Computed values

Measurements on unstrained Si3N4 (P31c) find a volume of 10.49 Å³/atom (diffraction). Within PET-OMat-S (machine-learned potential), alpha-trisilicon tetranitride ((0001) plane strained biaxially by +0.5%) is found to have a volume per atom of 10.7 A^3/atom. Within PBE+D3(BJ), InGa3S4 (space group P3m1) (lattice fixed to that of InGa3Se4) (remark: doubtful) is found to have a hole conductivity effective mass (directional harmonic mean) of 0.566 m_e.